## Ba₂Co₃O₅ in Immm, no. 71
r2SCAN results
volume: 14 Å³/atom

## SrAu₂GeO₄ in I222, no. 23, uniaxial [010] strain of -2%
r2SCAN results
volume: 16 Å³/atom

## CH₂ClI in Pna2₁, no. 33, ε_biax = -1% in the (001) plane
r2SCAN+D3(BJ) results
volume: 20 Å³/atom
experiment: unstrained CH2ClI (Pna21): volume = 20.71 Å³/atom (180 K, diffraction)

## ScSeF in P6₃mc, no. 186
r2SCAN results
volume: 18 Å³/atom

## tetragonal scheelite bismuth vanadate, uniaxial [001] strain of -1%
HSE06 results
volume: 13 Å³/atom
experiment: unstrained BiVO4 (Pbcn): volume = 13.51 Å³/atom (diffraction)

## MgNbRh2 in Fm-3m
r2SCAN results
volume: 15 Å³/atom

## molybdenum tetrabromide (MoBr₄) in C2/m, no. 12
r2SCAN+rVV10 results
volume: 27 Å³/atom

## Hf5TiRh4 in P4/mmm
r2SCAN results
volume: 18 Å³/atom

## C₃H₃BrN₂Se₃ in P2₁/m, no. 11
LDA results
volume: 16 Å³/atom

## Hf₄Ni₄BiSb₃ in Fmm2, no. 42
r2SCAN+D3(BJ) results
volume: 21 Å³/atom

## C4H12CuN2O6 in C2/c
vdW-DF-C09 results
volume: 8 Å³/atom
experiment: volume = 8.51 Å³/atom (diffraction)

## InAl₂P₃ in C2/m, no. 12
GFN1-xTB (tight binding) results
volume: 24 Å³/atom

## SrPb5Te6 in C2/m
PBEsol results
volume: 34 Å³/atom

## FeSi2 in P4/mmm
PBEsol results
volume: 12 Å³/atom
experiment: volume = 12.47 Å³/atom (diffraction)

## V2CSn in Ama2
PBEsol results
volume: 16 Å³/atom

## Ni3PdSn3 in Cm
MACE-MPA-0 (machine-learned potential) results
volume: 17 Å³/atom